1. RbMnP (P4/nmm): LDA (remark: doubtful: this method may have relaxed the cell to another structure than the given one) density of states within about 0.2 eV of the Fermi energy 1.217 states/eV per atom, maximum local spin moment 0.926 μB, E_MCA (positive: easy axis, negative: easy plane) 0.006 meV atom⁻¹, E_MCA/V (easy axis positive) 0.035 MJ/m³, orbital moment m_orb of the most strongly magnetic element 0.006 μB [measured: ordered moment = 3.87 μB (powder, for Mn, 12.5 K, neutron diffraction)]
2. infinite-layer CaCuO2, shear strain of +3.6% between the [001] and [100] directions: WC density of states within about 0.2 eV of the Fermi energy 0.176 states/eV per atom, Fermi-surface average of vF 6.686 10⁵ m/s, strain energy 1.845 meV atom⁻¹, τ 1.417 GPa
3. CoSnBiSb (Pm): mBEEF density of states within about 0.2 eV of the Fermi energy 0.471 states/eV per atom, near-EF spin polarization -20.33 %, maximum local spin moment 1.631 μB
4. Hf2VIn (P4/mmm), +1% (001) biaxial strain: r²SCAN density of states within about 0.2 eV of the Fermi energy 1.009 states/eV per atom, Fermi-surface average of vF 2.920 10⁵ m/s, strain energy 1.646 meV atom⁻¹, average of the two in-plane principal stresses (tension taken as positive) 1.317 GPa
5. La3Pd2Ge4 (C2/m), uniaxially strained by -0.5% along [010]: MVS density of states within about 0.2 eV of the Fermi energy 0.447 states/eV per atom
6. BaCu2SnGe (I4mm), -1.2% (001) biaxial strain: r2SCAN+SOC density of states within about 0.2 eV of the Fermi energy 0.369 states/eV per atom
7. ScTi4Al5 (P4/mmm): MS0 density of states within about 0.2 eV of the Fermi energy 0.721 states/eV per atom, near-EF spin polarization 8.99 %, maximum local spin moment 0.362 μB
8. TaWCo3Cu (R3m): HSEsol density of states within about 0.2 eV of the Fermi energy 0.520 states/eV per atom, near-EF spin polarization -10.34 %, maximum local spin moment 2.161 μB
9. Mg5Cd3 (Cmmm): LDA density of states within about 0.2 eV of the Fermi energy 0.370 states/eV per atom
10. Ni3Ag3Ga2 (Pmmm): PBEsol density of states within about 0.2 eV of the Fermi energy 0.424 states/eV per atom, Hill shear modulus 52.33 GPa, Hill-averaged Young's modulus 140.9 GPa, ν (Hill average) 0.347, speed of sound (longitudinal, polycrystalline) 4.772 km/s, S-wave velocity of the polycrystalline material 2.311 km/s
11. Ni2Te (Cmcm): HSE06 density of states within about 0.2 eV of the Fermi energy 0.549 states/eV per atom
12. Al8Sn (I4/mmm): SCAN+rVV10 density of states within about 0.2 eV of the Fermi energy 0.393 states/eV per atom